DFT results

formula & symmetry & lab value & method & remark & highest phonon wavenumber at q = 0 (without LO–TO splitting) [1/cm] \\
\hline
rock-salt NaBr & Fm-3m & NaBr (Fm-3m): highest zone-centre phonon 135 cm⁻¹ (film, far-infrared transmission) & r2SCAN+D3(BJ) & without LO-TO splitting & 152 \\